DFT results

compound  symmetry  case  expt.  method  remark  result
bare Co(0001)  -  reaction Ta(NMe2)5 → Ta(NMe2)4* + NMe2* (Ta(NMe2)5 = pentakis(dimethylamido)tantalum), 0.84 nm² cell  -  rev-vdW-DF2//r2SCAN+rVV10  r2SCAN+rVV10 missed its lab check on barriers; crowded by its periodic images  activation barrier from the adsorbed state 0.83 eV; apparent barrier (transition state vs. separated reactants) -0.35 eV
amorphous Si3N4 with 4.3 NH2 and 4.3 NH per nm²  -  reaction Mo(CO)6 → Mo(CO)5* + CO at a full inhibitor layer of 2,2,6,6-tetramethyl-3,5-heptanedione (enol) (bound by Hthd + NH2* → C11H19O2* + NH3; 1.7 per nm²), less one molecule per cell,, 1.16 nm² cell, gas at 10 Pa  -  transition-state theory on ωB97M-V//r2SCAN+rVV10  not checked against measurements; its edge-sharing tetrahedra may be unusually reactive; one patch of a glass that a learned potential made; the reference layer relaxed to a lower form; the slab has a lower form; with estimated vibrations  Arrhenius Ea of the reaction from the adsorbed state at 250 °C 1.18 eV; base-10 logarithm of the unimolecular rate constant from the adsorbed state in s⁻¹ at 250 °C 0.8; log10 of the reverse rate constant in s⁻¹ at 250 °C 8.3; log10 of the probability of reaction per gas-surface collision at 250 °C -9.6
Hf(OEt)4 adsorbed on α-cristobalite SiO2(101) with 2.4 OSiMe3 and 2.4 OH per nm²  -  intact molecule, surface coverage 0.61 nm^-2  -  rev-vdW-DF2//r2SCAN+rVV10  not checked against measurements; one of several forms of this termination; counts from the monomer, though the vapour can be largely dimers  adsorption energy E_ads (negative = exothermic) -0.87 eV
0.5 ML O(3-fold hollow)/Mo(110)-(2×1)  -  surface O atom (bonded to 3 Mo, and to S of the adsorbate; 0.2 Å above the adsorbate-free surface's top heavy atom) beside reacted SF6 (split into F3S (on O) and 3 × F (on Mo)), adsorbate coverage of 0.89 per nm²  -  PBEsol ΔSCF on r2SCAN+rVV10 geometries  its lab check passed, but had no case like this; other products may be lower  BE(O 1s) relative to the Fermi edge with single-line experimental calibration 531.44 eV
hexagonal Ru  P63/mmc, #194  freestanding (0001) thin film (t = 2.35 nm), thickness 11 ML, temperature 300 K, current direction [11-20]  -  PBEsol + non-self-consistent spin-orbit coupling on rescaled r2SCAN geometries  not checked against measurements  ballistic Landauer conductance per width 45.7 G₀/nm; ballistic electrical conductance divided by cross-section area 1.52 ×10¹⁵ S/m²; ballistic conductance per unit area normalised by its bulk value 1.04; σ/σ_bulk (same constant τ) 0.928
reactant complex of the gas-phase reaction RuO4 + SiF(OSiH3)3 → RuO3(OSi(OSiH3)3)F  -  singlet; second reactant: a molecular model of a fluoride; surface modeled: silica  -  PBE0-D3(BJ)//ωB97X-D3(BJ)  not checked against measurements  ΔH(298 K) relative to separated reactants -17.4 kJ/mol
reaction 13/2 [Al(N(CH3)2)3]2(g) + 12 Ti(CH3)Cl3(g) → Ti3Al(s) + 12 Al(N(CH3)2)2(CH3)(g) + 9 TiCl4(g) + 15/2 HN(CH3)2(g) + 15/2 CH3NCH2(g)  -  -  -  ωB97M(2) with measured sublimation enthalpies and rev-vdW-DF2's formation energy of the solid  the same calculation in ωB97M-V missed its lab check  ΔHr at 298 K 23.15 eV
L21 Cu2HfAl  -  -  a = 6.172 Å  PBEsol  -  unit-cell parameter a 6.1376 angstrom
Si  -  Mn interstitial defect, charge +2, spin 5/2, about Td symmetry, nucleus: Mn with 10 Si at 2.48 to 2.77 Å, part of the defect and with the most spin  -  r2SCAN on HSE06 geometries  not checked against measurements  nuclear quadrupole coupling constant of ⁵⁵Mn 0.00 MHz
tungstenite (WS2)  P63/mmc, #194  complex of a S vacancy and N replacing S, 2H polytype, at the measured lattice, charge +1, atom: S with 3 W at 2.37 to 2.42 Å, 3.3 Å from the defect  -  r2SCAN ΔSCF  such values missed their lab check, which had only other elements  change in sulfur 2p binding energy from its perfect-crystal value 0.54 eV; initial-state term of ΔEB(S 2p) (defective minus perfect crystal) 0.58 eV; final-state contribution to the S 2p core-level shift relative to the perfect crystal -0.04 eV
Na2Si2O5 glass  -  reaction Si-O + H2O → Si-OH + H-O of one molecule with one Si-O bond, one representative bond, r = 1.56 Å, attacked atom Si (neighbors O ×4), leaving atom O (neighbors Si ×1, Na ×3, angles to the bond 112°/113°/144°)  -  r2SCAN+rVV10  not checked against measurements; a learned potential made the glass; other bonds change too; the search is unsure in glasses with a metal; includes a lasting rearrangement of the glass  pre-reactive complex energy relative to the separated reactants (free molecule and empty glass) -0.51 eV
Hf0.5Zr0.5O2, polar orthorhombic Pca21 structure, O sublattice 1.56% vacant with no charge compensation  -  (001) film with εxx = εyy = -2% in the film plane, one Hf16Zr16O63 SQS supercell, homogeneous reversal, former spacer layers carrying the polarization afterwards and former polar layers acting as spacers  -  PBEsol  the same calculation in r2SCAN+rVV10 missed its lab check; real films switch at far lower fields  intrinsic coercive field from max. dE/dP along the path, forward switching 14.7 MV/cm; intrinsic Ec from the steepest slope of the path (backward) 12.6 MV/cm